Simulation summary

Within PBE, BiPt2Y5 (space group I4/mcm) is found to have a cell volume per atom of 26 A^3/atom.

Within WC, bismuth antimonate (BiSbO4) (space group P-4m2) (at 5 GPa) is found to have a computed band gap of 0.0 eV.

Within PBE, Co4HfP2 (space group P4_2/mnm) is found to have a cell volume per atom of 12 A^3/atom.

Within r2SCAN, cubic perovskite strontium stannate (at 7.5 GPa) is found to have an electron band mass of 0.23 m₀.

Nb2TaP3 (space group I4/mmm) was studied in PET-OMAD-S (machine-learned potential), where its cell volume per atom equals 16 A^3/atom.

Within PBEsol, Co3Ti3Ge2Si (space group P-6) (+2% biaxial strain in the (0001) plane) is found to have a density of states within about 0.2 eV of the Fermi energy of 0.927 states/eV per atom, an energy relative to the unstrained structure of 8.534 meV/atom and a ⟨σ_∥⟩ (tension positive) of 4.850 GPa.

PtVTe4 (space group P2/m) was studied in r2SCAN, where its density of states within about 0.2 eV of the Fermi energy equals 0.447 states/eV per atom, its spin polarization near the Fermi level equals 22.89 % and its max. atomic spin moment m_s equals 1.887 μ_B.

ordered HgS0.5Se0.5 (space group P3m1) (+2.4% biaxial strain in the (0001) plane, other dimensions held) was studied in Stillinger-Weber (force field), where its energy relative to the unstrained structure equals 12.58 meV/atom and its ⟨σ_∥⟩ (tension positive) equals 3.030 GPa.

Ni3PtGeSi3 (space group Pm) (-3% uniaxial strain along [001]) was studied in PBE, where its longest Ge bond length in the first coordination shell equals 2.509 Å and its average transverse strain equals 1.012 %.

CrNdSO6 (space group P-31c) was studied in PBE+U (remark: 4f levels left out), where its computed gap between occupied and unoccupied bands at the sampled k-points (may overestimate the band gap, reported as 0 below 0.1 eV) equals 2.94 eV.

Within MS2, L1₁-ordered CuPt (+1% biaxial strain in the (0001) plane) is found to have a density of states within about 0.2 eV of the Fermi energy of 0.481 states/eV per atom and an average electron speed at the Fermi level of 6.722 10⁵ m/s.

A freestanding sheet of ordered MoSe0.5S1.5 (-1.6% uniaxial strain along a shortest lattice vector) was studied in PET-MAD-S 1.6+D3(BJ) (machine-learned potential), where its energy relative to the unstrained structure equals 3.074 meV/atom and its 2D uniaxial stress σ (positive in tension) equals -2.082 N/m.

Within GFN1-xTB (tight binding), IrRu3O8 (space group C2/m) (+1.5% biaxial strain in the (001) plane) is found to have a cell volume per atom of 11 A^3/atom.

ordered Ge0.25Sn0.75O (space group P4mm) (at 3 GPa) was studied in PBE, where its unit-cell parameter a equals 5.327 Å, its unit cell dimension c equals 4.607 Å, its mass density equals 6.259 g cm⁻³, its average nearest-neighbor distance equals 2.144 Å and its average nearest-neighbor distance at the 4-coordinate Ge site equals 2.088 Å.

Within GW (G0W0 from PBE), orthorhombic perovskite barium titanium oxide (-2.4% biaxial strain in the (001) plane) is found to have a computed band gap of 3.7 eV. In the lab, unstrained BaTiO3 (tetragonal, P4mm) shows a band gap of 3.3 eV.

Within HSE06@PBE, Cs4MgAs2Cl12 (space group R-3m) (-0.5% biaxial strain in the (10-10) plane) is found to have a computed band gap of 4.1 eV.

BiCsF4 (space group R-3m) (at 1.5 GPa) was studied in rev-vdW-DF2 (remark: doubtful), where its electron band mass equals 1.26 m₀.

Within PBE, titanium orthosilicate (TiSiO4) (space group F-43m) is found to have a cell volume per atom of 21 A^3/atom.

Mo5Ta (space group P2/m) was studied in PET-MAD-S 1.6 (machine-learned potential), where its lowest q = 0 optical phonon frequency ν_opt (minus sign if imaginary) equals 103.1 1/cm.

corundum-type indium sesquioxide (space group R-3c) was studied in MACE-MPA-0 (machine-learned potential), where its cell volume per atom equals 13 A^3/atom. Experimentally, it has a volume of 12.61 Å³/atom (diffraction).

Within PET-MAD-S 1.6 (machine-learned potential), ordered Mo0.5W0.5O3 (space group P4mm) (+0.75% biaxial strain in the (001) plane) is found to have an energy relative to the unstrained structure of 1.803 meV/atom and a ⟨σ_∥⟩ (tension positive) of 2.739 GPa.

Within PBEsol, Ni2PtFe (space group P2/m) (+1.5% biaxial strain in the (010) plane) is found to have a magnetization M of 1.2 μB per atom.

tetragonal SiS2 (space group I-42d) (-3% uniaxial strain along [100]) was studied in PBEsol, where its unit cell dimension c equals 8.822 Å, its mass density equals 2.398 g cm⁻³, its average nearest-neighbor distance equals 2.139 Å, its shortest Si–neighbor distance in the first coordination shell equals 2.138 Å, its longest Si bond length in the first coordination shell equals 2.141 Å and its average transverse strain equals 0.559 %. In experiments on unstrained SiS2 (I-42d), a = 5.42, c = 8.718 Å (diffraction). In experiments on unstrained SiS2 (Ibam), the density is 2020 kg/m³ (298 K).

Within PET-OMat-S+D3(BJ) (machine-learned potential), ZrO2 (space group P42/nmc) is found to have an elastic stiffness coefficient c44 of 33.81 GPa, a Poisson's ratio ν_H in the Hill approximation of 0.318, a longitudinal wave speed c_L in a polycrystal of 6.817 km/s, a polycrystalline shear wave velocity of 3.523 km/s and an elastic Debye temperature θ_D of 523.1 K. Experiment gives it a Poisson's ratio of 0.31 (298 K, partially stabilised with 3 mol% Y2O3). Experiment gives ZrO2 (phase not stated) a longitudinal speed of sound of 7020 m/s (ceramic, sample density 5.70 g/cm3) and a transverse speed of sound of 3660 m/s (ceramic, sample density 5.70 g/cm3).

Within PBE, ordered Ge0.25Si0.75 (space group R3m) (at 0.5 GPa) is found to have a unit-cell parameter a of 3.912 Å, a unit cell dimension c of 19.15 Å, a mass density of 3.079 g cm⁻³, an average nearest-neighbor distance of 2.379 Å, a shortest Si–neighbor distance in the first coordination shell of 2.362 Å and a longest Si bond length in the first coordination shell of 2.427 Å.

Within r²SCAN+rVV10, wurtzite magnesium telluride (space group P6_3mc) (+0.8% biaxial strain in the (11-20) plane) is found to have a cell volume per atom of 34 A^3/atom. Experiment gives unstrained MgTe (P63mc) a volume of 32.42 Å³/atom (diffraction).

B1 lead(II) selenide was studied in LDA, where its cell volume per atom equals 27 A^3/atom. When it is measured, the volume is 28.71 Å³/atom (diffraction).

Within PBEsol, NiAs-type ferrous sulfide (on the lattice of FeSe) is found to have a density of states within about 0.2 eV of the Fermi energy of 1.124 states/eV per atom, an average electron speed at the Fermi level of 2.806 10⁵ m/s, a spin polarization near the Fermi level of -39.12 % and a max. atomic spin moment m_s of 2.422 μ_B. In the lab, unstrained FeS (NiAs type, P63/mmc) shows an ordered moment of 4 μB (for Fe).

HfCs2PAs (space group Immm) was studied in PBE, where its mass density equals 4.454 g cm⁻³, its average nearest-neighbor distance equals 2.967 Å, its unit-cell parameter a equals 5.122 Å, its lattice constant b equals 5.276 Å, its unit cell dimension c equals 15.18 Å and its average nearest-neighbor distance at the 4-coordinate Hf site equals 2.600 Å.

AgAuO8Br2 (space group R3m) was studied in PBE+D3(BJ) (remark: doubtful), where its formation energy equals 0.4 eV per atom.

Ni6CoPd (space group R-3m) (at 10 GPa) was studied in PET-OMat-S (machine-learned potential), where its cell volume per atom equals 11 A^3/atom.

AgCd2Sr (space group P4/mmm) was studied in PBEsol, where its formation energy equals -0.2 eV per atom.